Computed values

formula, symmetry, case, method, cell volume per atom [Å^3/atom], lab value
trigonal GaSc2Y3N6, "P3m1, #156", -, r²SCAN, 12.7, -
cubic La3CAs, "Pm-3m, #221", -, r²SCAN, 26.6, -
D1a Ni4W, -, "ε_[100] = -2%, uniaxial", CHGNet 0.3.0 (machine-learned potential), 11.6, unstrained Ni4W (I4/m): volume 11.67 Å³/atom (diffraction)
cubic AuScGe, "F-43m, #216", -, PBEsol, 19.8, AuScGe (P63mc): volume 18.34 Å³/atom (diffraction)
monoclinic MgSr2B2S6, "C2/m, #12", -, r²SCAN, 21.2, -
FrAgHgS2, I-4m2, -, PBEsol, 26.1, -
tetragonal TaYGe, "P4/nmm, #129", -, PET-OMat-S (machine-learned potential), 21.2, -
orthorhombic Pb2SbAsO4I2, "Amm2, #38", -, PBEsol, 20.8, -
rhombohedral TlRb2NaCl6, "R-3, #148", -, SevenNet-0 (machine-learned potential), 31.1, -
monoclinic GaCdLiTe3, "Cm, #8", -, PBEsol, 30.8, -
SnP, R3m, -, LDA, 25.0, -
rhombohedral AlGa2Tl2Sb5, "R3m, #160", -, LDA, 31.0, -
hexagonal tricopper silicide, "P63/mmc, #194", -, vdW-DF-cx, 11.6, -
orthorhombic GaAl3As3Bi, "Pmm2, #25", -, PET-MAD-S 1.6 (machine-learned potential), 25.0, -
orthorhombic Ga5N3O3, "Pmm2, #25", -, vdW-DF-cx, 12.5, -
orthorhombic Pt5Mn, "Cmmm, #65", -, HSE06, 15.1, -